Within MACE-MPA-0 (machine-learned potential), a Cu-for-Ir substitution (site 3 of 3) in Ca2 Ir4 Ni1 P3 in P$\bar{4}$m2 (1/12 substitution) is found to have a ΔE$_{sub}$ of 0.08 eV.
Ge substituting for Al (site 1 of 2) in TiPd4Al3 in R-3m (1 in 12) was studied in r2SCAN, where its ΔE$_{sub}$ equals 1.68 eV.
An Al-for-Ga substitution (next to 4 Ga and 8 Ni) in delta-Ni$_{5}$Ga$_{3}$ (1/12 substitution) was studied in r2SCAN, where its N(E) within ~0.4 eV of E$_{F}$ equals 0.451 states/eV per atom.
Within rVV10, a Zn-for-In substitution in Ga5 In1 S6 in P3m1 (1/4 substitution) (remark: doubtful) is found to have a ΔE$_{sub}$ of 0.48 eV.
Within LDA (VWN), Ru2Ni3PtAl6 in P4/mmm is found to have a N(E) within ~0.4 eV of E$_{F}$ of 0.387 states/eV per atom.
Within CAM-B3LYP, a Cu-for-Zn substitution (site 1 of 2) in Cd1 Mg3 O6 Zn2 in Pmm2 (1/8 substitution) is found to have a calculated widest band gap in the vicinity of the Fermi level of 5.530 eV, a calculated ε(lowest unoccupied) − ε(highest occupied) of 5.530 eV, a total spin moment per cell of 1 μB and a largest atomic spin magnetic moment of 0.789 μB.
an Au3 Ba1 Bi3(0001) slab in P6$_{3}$/m (slab thickness = 12.0 Å) was studied in WC (remark: doubtful: it includes the strain energy of another functional's geometry), where its surface energy γ equals 0.70 J m⁻².
Within r²SCAN+SOC, a Nb5 W2(1 0 0) slab in I4/mmm (slab thickness = 4.8 Å) is found to have a N(E) within ~0.2 eV of E$_{F}$ of 0.797 states/eV per atom.
A neutral Sr-on-Ca antisite in Sr2CaAu2 in P4/mbm (40-atom cell) was studied in r2SCAN, where its N(E) within ~0.4 eV of E$_{F}$ equals 0.570 states/eV per atom.
a C1 La6 N2(1 1 0) slab in P$\bar{1}$ (slab thickness = 9.2 Å) was studied in LDA, where its N(E) within ~0.2 eV of E$_{F}$ equals 0.926 states/eV per atom.
a Co1 Ga1 Zr2(0 1 0) slab in P2$_{1}$/m (slab thickness = 5.6 Å) was studied in r²SCAN+rVV10, where its workfunction equals 3.98 eV.
Co4 Ir1 Pd2 Pt1 Si4 in I$\bar{4}$2m was studied in OFR2 (remark: doubtful: it includes the strain energy of another functional's geometry), where its excess enthalpy over a mechanical mixture of P$\bar{4}$m2 Co$_{2}$PtPdSi$_{2}$ and P$\bar{4}$m2 Co$_{2}$IrPdSi$_{2}$ equals -1.067 meV per atom.
Within optB88-vdW, the (11-20) surface of SrGa5 in P6/mmm (4.6 Å film) (remark: doubtful: it includes the strain energy of another functional's geometry) is found to have a surface energy γ of 0.62 J m⁻².
a Pd2 Pu1 Si2(1 0 0) slab in I4/mmm (slab thickness = 4.0 Å) was studied in PBEsol (remark: not the ground state), where its total magnetic moment per atom equals 1.05 Bohr magnetons per atom.
Within r2SCAN, Al1 B1 Ba1 F2 O3 in P$\bar{6}$2c is found to have a calculated widest band gap in the vicinity of the Fermi level of 7.205 eV and a calculated ε(lowest unoccupied) − ε(highest occupied) of 7.205 eV. When Al1 B1 Ba1 F2 O3 (P-62c) is measured, the optical gap is 7.52 eV (UV absorption edge).
Within r2SCAN, a Ge-for-Si substitution (site 4 of 4) in Co5 Ni3 Si4 in Pm (1/8 substitution) is found to have a lattice parameter a of 4.887 Å, a length of lattice vector b of 3.680 Å, a c lattice constant of 7.018 Å, an average distance from the impurity site to the 10 nearest atoms of 2.426 Å and a volume change per atom of 1.098 %.